Simulation summary

Crystal & Space group & Case & Method & Remark & Electron effective mass [electron masses] & measured \\
\hline
orthorhombic Sr2BiNbO6 & Pmm2 & - & PBEsol & - & 1.85 & - \\
hexagonal ordered Sn0.5Si0.5C & P63mc & -1.5% uniaxial strain parallel to [11-20] & PBEsol & - & 0.35 & - \\
orthorhombic PbZrO3 & Amm2 & biaxial ε∥ = +1.6%, (010) plane & PBEsol & - & 0.36 & - \\
Al2PAs & Cm & -0.8% biaxial strain in the (001) plane & PBE & doubtful & 0.32 & - \\
alpha-Na2CO3 & - & - & PBE & - & 0.61 & - \\
hexagonal GaN & P63/mmc & - & rev-vdW-DF2 & - & 0.20 & GaN (P63mc): electron mass = 0.22 m_e (300 K, experimental literature value) \\
wurtzite CdTe & - & ε_biax = +3% in the (0001) plane, all other strains zero & PBE & - & 0.04 & unstrained CdTe (zincblende, F-43m): electron mass = 0.11 m_e (300 K) \\
Ta2O5 & Cmmm & +0.8% biaxial strain in the (001) plane & PBEsol & doubtful & 0.38 & - \\
trigonal ordered InSe0.75S0.25 & P3m1 & - & PBE+D3(BJ) & - & 0.08 & - \\
hexagonal ordered W0.25Mo0.75O2 & P-6m2 & [1-100] axis strained by +2%, remaining dimensions unchanged & rev-vdW-DF2 & - & 0.65 & - \\
monoclinic ordered Sn1.5Ge0.5SiN4 & Pm & biaxial ε∥ = -1%, (100) plane & LDA & - & 0.26 & - \\
cubic SrClI & F-43m & - & PBE & doubtful & 0.33 & - \\